{"formula": "PdPtSe2S2", "case": "atomically thin sheet, +1.6% biaxial strain in its plane", "xc": "DFT-PBEsol", "electron affinity [eV]": 4.6}
{"formula": "Hf2MoN3", "sg": "Immm", "case": "at 12 GPa", "xc": "WC", "computed band gap [eV]": 0.0}
{"formula": "Fe2Ta4C", "sg": "Fd-3m", "xc": "DFT-PBE", "lattice constant a [Å]": 11.68}
{"formula": "cubic triniobium tin", "experiment": "volume = 18.49 Å³/atom (diffraction)", "xc": "DFT-PBEsol", "volume [Å³/atom]": 18}